{"formula": "Hg4ZnSe5", "sg": "R3m", "xc": "PBE", "length of lattice vector a [angstrom]": 4.355, "c-axis lattice parameter [angstrom]": 53.56}
{"formula": "Ag3Sb", "sg": "Pmmn, #59", "xc": "PBEsol", "length of lattice vector a [angstrom]": 4.812, "lattice parameter b [angstrom]": 5.901, "c-axis lattice parameter [angstrom]": 5.247, "measured": "a = 4.85, b = 5.99, c = 5.24 Å (diffraction, on the paper's own axes)"}